DFT results

crystal, space group, case, functional, remark, result, experimental value
Sr2HfRuO6, "C2/m, no. 12", -, LAK, -, DOS within ~0.2 eV of EF 0.281 states/eV per atom; spin polarization ratio near the Fermi energy -100 %; maximum spin magnetic moment on a single atom 1.442 μ_B, -
TiScO3, "P3m1, no. 156", at 5 GPa, PBE, -, DOS within ~0.2 eV of EF 0.408 states/eV per atom; spin polarization ratio near the Fermi energy 96.45 %; maximum spin magnetic moment on a single atom 0.843 μ_B, -
TiCrCo2Sb2, "R3m, no. 160", -, vdW-DF, -, DOS within ~0.2 eV of EF 0.515 states/eV per atom; spin polarization ratio near the Fermi energy 99.82 %; maximum spin magnetic moment on a single atom 2.455 μ_B, -
Fe2CoAl, "P4/mmm, no. 123", -, PBE, -, DOS within ~0.2 eV of EF 0.925 states/eV per atom; average Fermi velocity 2.482 10⁵ m/s; spin polarization ratio near the Fermi energy -59.90 %; maximum spin magnetic moment on a single atom 2.095 μ_B, -
LiPdGa2, "Fm-3m, no. 225", at 15 GPa, PBEsol, -, DOS within ~0.2 eV of EF 0.216 states/eV per atom; average Fermi velocity 10.70 10⁵ m/s, -
TaMnRuAl, F-43m, -1.5% biaxial strain in the (001) plane, PBE, -, DOS within ~0.2 eV of EF 0.824 states/eV per atom; average Fermi velocity 2.136 10⁵ m/s; spin polarization ratio near the Fermi energy -87.09 %; maximum spin magnetic moment on a single atom 0.939 μ_B; energy relative to the unstrained structure 7.310 meV per atom; avg. in-plane stress (+ = tension) -5.568 GPa, -
cubic ZrN, -, -, PBE, -, DOS within ~0.2 eV of EF 0.342 states/eV per atom; average Fermi velocity 9.959 10⁵ m/s, -
BaSrFeBiO6, "F-43m, no. 216", +1% uniaxial strain along [110], PBE, not the ground state; doubtful, DOS within ~0.2 eV of EF 0.055 states/eV per atom; spin polarization ratio near the Fermi energy -61.99 %, -
SrSnRhO4, "I4mm, no. 107", -, PBEsol, doubtful, DOS within ~0.2 eV of EF 0.363 states/eV per atom, -
Ru3Co, "Imm2, no. 44", -3% uniaxial strain along [010], PBE+rVV10L, -, "DOS within ~0.2 eV of EF 1.014 states/eV per atom; average Fermi velocity 3.971 10⁵ m/s; spin polarization ratio near the Fermi energy 1.91 %; maximum spin magnetic moment on a single atom 0.657 μ_B; energy relative to the unstrained structure 18.89 meV per atom; σ (uniaxial, tension positive) -15.57 GPa", -
In3Sn, Cm, -, PBE, -, DOS within ~0.2 eV of EF 0.345 states/eV per atom, -
stannite Cu2MnSnS4, I-42m, -, PBEsol, -, DOS within ~0.2 eV of EF 0.155 states/eV per atom; spin polarization ratio near the Fermi energy 21.33 %; maximum spin magnetic moment on a single atom 3.889 μ_B, "ordered moment = 4.28 μB (for Mn, at 2 K, by neutron diffraction, on a single crystal)"
Fe4CoPt2Ni, R3m, -, r2SCAN, -, DOS within ~0.2 eV of EF 0.854 states/eV per atom; spin polarization ratio near the Fermi energy -69.96 %; maximum spin magnetic moment on a single atom 3.144 μ_B, -
TaNb2P3, "I4/mmm, no. 139", at 8 GPa, PBEsol, -, DOS within ~0.2 eV of EF 0.705 states/eV per atom, -
ordered Si0.5Ge0.5, "P63/mmc, no. 194", -, PBE, -, DOS within ~0.2 eV of EF 0.371 states/eV per atom; energy difference ΔE with respect to the I-4m2 phase 330.1 meV per atom, -
C54 TiSi2, "Fddd, no. 70", +2% biaxial strain in the (001) plane, PBE, -, DOS within ~0.2 eV of EF 0.371 states/eV per atom; energy relative to the unstrained structure 10.47 meV per atom; avg. in-plane stress (+ = tension) 5.890 GPa, -